Computed values

1. Ti3O4 (I4/mmm, #139): r2SCAN meta-GGA first-step mass gain due to Cu uptake 40.8 %
2. P-31m SrSb2O6(10-11) on C2/c Nb2O5(100): r²SCAN+rVV10 with HSE06 band edges valence band step from Nb2O5 to SrSb2O6 -0.642 eV, conduction band step from Nb2O5 to SrSb2O6 0.106 eV
3. I-43d Th3Sb4(110)/P4_2/mnm SnO2(100) junction: r²SCAN+rVV10 work of separation W_sep 2.59 J/m^2, shortest interfacial contact distance 2.09 Å, interface dipole potential step ΔV -1.48 eV
4. P4/mmm TiAl(001)/P6_3/mmc SrCuAs(10-10) junction: r²SCAN+rVV10 (remark: this method failed a lab check: work of separation) work of separation W_sep 2.11 J/m^2
5. Fm-3m NaBr(100)/I4_1/amd Mg2NF(001) junction: r²SCAN+rVV10 with HSE06 band edges valence band step from Mg2NF to NaBr -1.89 eV, conduction band step from Mg2NF to NaBr -0.229 eV
6. P-4m2 AlGaAs2(100) [zincblende (110)] on R-3m BaTiF6(11-20): r²SCAN+rVV10 with HSE06 band edges valence band step from BaTiF6 to AlGaAs2 5.78 eV, conduction band step from BaTiF6 to AlGaAs2 0.890 eV
7. P2_1/m PbTi3O7(100)/I-42d CuGaS2(110) junction: r²SCAN+rVV10 with HSE06 band edges valence band step from CuGaS2 to PbTi3O7 -0.830 eV, conduction band step from CuGaS2 to PbTi3O7 0.272 eV
8. Pnma Ir3Si4(100) on Pbam PbZrO3(011): r²SCAN+rVV10 (remark: this method failed a lab check: work of separation) work of separation W_sep 2.27 J/m^2
9. β-NaFeO2-structured LiGaO2(100) covered by Ru(0001): r²SCAN+rVV10 interfacial distance 2.02 Å
10. Pnnm Ti2Se(010)/Fm-3m Cu(111) junction, fit 2: r²SCAN+rVV10 work of separation W_sep 2.61 J/m^2, shortest interfacial contact distance 2.34 Å, contact potential difference (CPD) -1.16 eV
11. P6_3/mmc MnSb(10-10)/P6_3/m Nb3Se4(10-10) junction: r²SCAN+rVV10 work of separation W_sep 1.00 J/m^2, shortest interfacial contact distance 2.74 Å, contact potential difference (CPD) 1.08 eV
12. P2_12_12_1 BaSiO3(001)/F-43m ZnS(110) junction: r²SCAN+rVV10 work of separation W_sep 0.873 J/m^2, shortest interfacial contact distance 2.01 Å, interface dipole potential step ΔV -2.33 eV
13. 2D heterostructure ZrSe3/ZrNCl: HSE06 with r²SCAN's spin-orbit shift calculated energy gap of ZrNCl 2.88 eV, calculated energy gap of ZrSe3 1.22 eV
14. I4_1/amd Sn(101)/P-62m TaN(10-10) junction, fit 2: r²SCAN+rVV10 work of separation W_sep 2.51 J/m^2, shortest interfacial contact distance 2.43 Å
15. P-3m1 Ta2C(01-11) on Fm-3m VN(100): r²SCAN+rVV10 work of separation W_sep 2.95 J/m^2, shortest interfacial contact distance 2.10 Å, contact potential difference (CPD) 0.720 eV
16. Pn-3m Ag2O(100) covered by Fm-3m ZrC(100): r²SCAN+rVV10 with HSE06 band edges (remark: this method failed a lab check: a barrier's change between two metals on one substrate) Schottky barrier Φn -0.115 eV, Schottky barrier Φp 1.14 eV
17. Pnma SrGd2O4(001) on P4mm BaTiO3(110): r²SCAN+rVV10 work of separation W_sep 1.87 J/m^2, shortest interfacial contact distance 1.95 Å, interface dipole potential step ΔV -0.394 eV
18. Pnma TcP3(100)/P4_2/mnm SnO2(110) junction: r²SCAN+rVV10 with HSE06 band edges valence band step from SnO2 to TcP3 2.71 eV, conduction band step from SnO2 to TcP3 0.807 eV
19. Zr2Ge2SbTe (P4mm, #99): r²SCAN+rVV10 net magnetization 0.0 Bohr magnetons per atom
20. Fm-3m HfN(100)/I4/m Ti4O5(100) junction, fit 3: r²SCAN+rVV10 work of separation W_sep 1.85 J/m^2, shortest interfacial contact distance 2.06 Å, contact potential difference (CPD) -0.604 eV
21. rock-salt ZrN: DFT (PBEsol) volume per atom 12 Å3/atom [measured: volume 11.99 Å³/atom (diffraction)]
22. P4_2/nmc HfO2(101)/Fd-3m Ge(111) junction, fit 2: r²SCAN+rVV10 with HSE06 band edges valence band step from Ge to HfO2 -4.17 eV, conduction band step from Ge to HfO2 1.47 eV [measured: the interface of Ge with HfO2: valence band offset 3 eV (Ge's edge is the higher, film, oxide grown by MOCVD, internal photoemission), conduction band offset 2 eV (HfO2's edge is the higher, ALD film, internal photoemission)]
23. P4_2/nmc ZrO2(101)/P-3m1 Mg3Nb6O11(10-10) junction: r²SCAN+rVV10 work of separation W_sep 2.30 J/m^2, shortest interfacial contact distance 1.97 Å, interface dipole potential step ΔV 0.0883 eV
24. P2_1/m ZrS3(001) covered by Fm-3m Cu(110): r²SCAN+rVV10 with HSE06 band edges (remark: this method failed a lab check: a barrier's change between two metals on one substrate) Schottky barrier Φn 0.529 eV, Schottky barrier Φp 1.44 eV